{"formula": "hexagonal WNb3C4", "sg": "P-6m2", "xc": "BEEF-vdW", "heat of formation [eV/atom]": -0.17}
{"formula": "chalcopyrite MgSiAs2", "sg": "I-42d", "case": "-1% biaxial strain in the (110) plane", "measured": "unstrained MgSiAs2 (I-42d): a = 5.908, c = 10.6 Å", "xc": "r²SCAN", "lattice parameter a [angstrom]": 5.907, "c [angstrom]": 10.59, "density [g/cm3]": 3.635, "mean nearest-neighbour distance [angstrom]": 2.411, "shortest As nearest-neighbour distance [angstrom]": 2.349, "d_max from As to its first coordination shell [angstrom]": 2.612}